First-principles data

Pb2SiC in Cm by MACE-MPA-0 (machine-learned potential) (remark: without LO-TO splitting) → top zone-centre optical mode 587 1/cm
Mg4Se3Te in P3m1, no. 156 by SevenNet-0+D3(BJ) (machine-learned potential) (remark: without LO-TO splitting) → top zone-centre optical mode 307 1/cm
mercuric telluride in P6422, no. 181 by DFT (PBEsol) (remark: without LO-TO splitting) → top zone-centre optical mode 150 1/cm [measured: HgTe (zinc blende, F-43m): highest zone-centre phonon = 116 cm⁻¹ (film, 1.5 K, resonant Raman scattering)]
Pb2SnTiS6 in Amm2, no. 38 by PET-OMat-S (machine-learned potential) (remark: without LO-TO splitting) → top zone-centre optical mode 429 1/cm
TaNbMo2P4 in Amm2, no. 38 by MACE-MPA-0 (machine-learned potential) (remark: without LO-TO splitting) → top zone-centre optical mode 262 1/cm
Al4P2AsSb in Pmm2, no. 25, at p = 8 GPa by GFN1-xTB (tight binding) (remark: without LO-TO splitting) → top zone-centre optical mode 495 1/cm
cubic strontium chloride, +2.25% [110]/[001] shear strain by DFT (PBE) (remark: without LO-TO splitting) → top zone-centre optical mode 173 1/cm
molybdenum phosphide in P63/mmc, no. 194, (0001)-plane biaxial strain: +1% by SevenNet-l3i5 (machine-learned potential) (remark: without LO-TO splitting) → top zone-centre optical mode 395 1/cm [measured: unstrained MoP (P-6m2): highest zone-centre phonon = 409 cm⁻¹ (single crystal, Raman at room temperature)]
Ge4S2SeTe in Pmmm, no. 47 by SevenNet-0 (machine-learned potential) (remark: without LO-TO splitting) → top zone-centre optical mode 180 1/cm
WMo2CrN4 in P-3m1, no. 164 by SevenNet-0 (machine-learned potential) (remark: without LO-TO splitting) → top zone-centre optical mode 614 1/cm
CaSe2 in I4/mmm by PET-OMAD-S+D3(BJ) (machine-learned potential) (remark: without LO-TO splitting) → top zone-centre optical mode 247 1/cm
InAlSb2 in R3m, no. 160, uniaxial ε_[0001] = -3%, ε⊥ = 0 by DFT (PBE) (remark: without LO-TO splitting) → top zone-centre optical mode 312 1/cm
HfWN2 in P-6m2, no. 187 by PET-OMat-S (machine-learned potential) (remark: without LO-TO splitting) → top zone-centre optical mode 546 1/cm
Hf2SnGeO8 in Immm, no. 71, at p = 5 GPa by MACE-MPA-0 (machine-learned potential) (remark: without LO-TO splitting) → top zone-centre optical mode 781 1/cm
ferrous selenide, two-dimensional crystal, uniaxially strained by +2% along a shortest lattice vector, transverse dimensions unchanged by MACE-MPA-0 (machine-learned potential) (remark: without LO-TO splitting) → top zone-centre optical mode 274 1/cm
CDP in P21/m, no. 11, under uniaxial strain of -3% in the [001] direction by DFT (r2SCAN) (remark: without LO-TO splitting) → top zone-centre optical mode 2947 1/cm [measured: unstrained CsH2PO4 (P21): highest zone-centre phonon = 2680 cm⁻¹ (80 K, Raman)]
IrCo3GeSi3 in R3, no. 146, at p = 2.5 GPa by PET-OMat-S (machine-learned potential) (remark: without LO-TO splitting) → top zone-centre optical mode 400 1/cm
rock-salt titanium monocarbide in Fm-3m, no. 225 by DFT (PBE) (remark: without LO-TO splitting) → top zone-centre optical mode 514 1/cm
MgY2NiCd in Cmmm, no. 65 by PET-OMat-S (machine-learned potential) (remark: without LO-TO splitting) → top zone-centre optical mode 210 1/cm
MgZnO2 in P3m1, -2% biaxial strain in the (0001) plane by DFT (PBE) (remark: without LO-TO splitting) → top zone-centre optical mode 533 1/cm
θ-aluminium oxide, under uniaxial strain of +0.5% in the [010] direction by rigid-ion Morse (force field) (remark: without LO-TO splitting) → top zone-centre optical mode 931 1/cm [measured: unstrained Al2O3 (corundum, R-3c): highest zone-centre phonon = 751 cm⁻¹ (ceramic, Raman backscattering)]
titanium orthosilicate in F-43m, no. 216 by DFT (PBEsol) (remark: without LO-TO splitting) → top zone-centre optical mode 1073 1/cm
rhombohedral aluminium carbide in R-3m, no. 166 by SevenNet-l3i5 (machine-learned potential) (remark: without LO-TO splitting) → top zone-centre optical mode 824 1/cm [measured: highest zone-centre phonon = 864 cm⁻¹ (the highest of six Raman-active modes, at room temperature, by Raman spectroscopy, on a powder)]
chalcopyrite copper gallium selenide by SevenNet-l3i5 (machine-learned potential) (remark: without LO-TO splitting) → top zone-centre optical mode 232 1/cm [measured: highest zone-centre phonon = 257 cm⁻¹ (polarised infrared reflectivity)]